Simulation summary

When HgCdSe2 in P3m1 (on the lattice of HgZnSe2) is calculated with r²SCAN (remark: without LO-TO splitting), the highest optical phonon frequency at Γ is 223 cm-1.
When MgBe2Te3 in #9 is calculated with PET-OMAD-S (machine-learned potential) (remark: without LO-TO splitting), the highest optical phonon frequency at Γ is 468 cm-1.
When Sc2InAlN4 in #156 (in the unit cell of Sc2GaAlN4) is calculated with SevenNet-l3i5 (machine-learned potential) (remark: without LO-TO splitting), the highest optical phonon frequency at Γ is 805 cm-1.
We ran HSE06 on Zr2AgAuZn2 in #187 (under 7.5 GPa pressure) and found that its cell volume per atom is 16.8 A^3/atom.
We ran r2SCAN+D4 on Cs2LaBiTe4 in #10 and found that its lowest optical-branch frequency at the BZ center (negative for an imaginary mode) is 30.68 cm-1, its average high-frequency dielectric constant is 7.180 and its mean long-wavelength refractive index is 2.680.
Experiment gives unstrained AlB2 (hexagonal AlB2-type, P6/mmm) a highest zone-centre phonon of 980 cm⁻¹ (Raman scattering). We ran HSE06 on AlB2 in P6/mmm (+2.4% uniaxial strain along [11-20], other dimensions held) (remark: doubtful; without LO-TO splitting) and found that its highest optical phonon frequency at Γ is 997 cm-1.
We ran r²SCAN on NbNi6Ga in #123 and found that its cell volume per atom is 11.5 A^3/atom.
We ran HSE06 on Tl3In2Cl2Br3 in #8 (ε_biax = -1.2% in the (001) plane) and found that its lowest optical-branch frequency at the BZ center (negative for an imaginary mode) is 24.68 cm-1.
When MgTl2SiTe4 in #121 is calculated with AM05, the elastic stiffness coefficient c13 is 13.68 GPa, the elastic stiffness coefficient c33 is 53.87 GPa, the elastic stiffness coefficient c44 is 11.10 GPa, the Poisson's ratio (Hill) is 0.288, the polycrystalline longitudinal sound velocity is 2.373 km s⁻¹ and the polycrystalline transverse sound velocity is 1.295 km s⁻¹.
When Pb4CdTe5 in #139 is calculated with HSE06, the ρ is 7.846 g/cm^3, the mean NN distance is 3.112 Å, the cell length a is 4.573 Å, the lattice parameter c is 31.96 Å and the average nearest-neighbor distance at the 6-coordinate Cd site is 3.154 Å.
We ran vdW-DF-C09 on LaWN2 in P4/mmm and found that its lowest optical-branch frequency at the BZ center (negative for an imaginary mode) is 149.1 cm-1.
We ran MS1 on NbRh5 in #65 (ε_biax = -1.2% in the (001) plane) and found that its density of states within about 0.2 eV of the Fermi energy is 0.673 states/eV per atom.
We ran WC on PdSb2 in #58 (under uniaxial strain of -2.4% in the [010] direction) and found that its density of states within about 0.2 eV of the Fermi energy is 0.376 states/eV per atom, its ΔE vs. the undeformed cell is 5.460 meV per atom and its uniaxial stress (+ tensile, − compressive) is -3.224 GPa.
We ran BEEF-vdW on CdHfAs2 in R-3m (on the lattice of MgHfAs2) and found that its density of states within about 0.2 eV of the Fermi energy is 0.255 states/eV per atom and its avg. Fermi velocity v_F is 5.409 10⁵ m/s.
We ran optPBE-vdW on VAu3 in #139 (remark: not the ground state) and found that its magnetic moment is 0.63 μB/atom.
When LuTlTe2 in #166 is calculated with PBEsol, the elastic stiffness coefficient c33 is 62.61 GPa, the elastic stiffness coefficient c44 is 31.91 GPa, the Poisson's ratio (Hill) is 0.245, the polycrystalline longitudinal sound velocity is 2.861 km s⁻¹, the polycrystalline transverse sound velocity is 1.662 km s⁻¹ and the θ_D from the mean sound velocity is 172.9 K.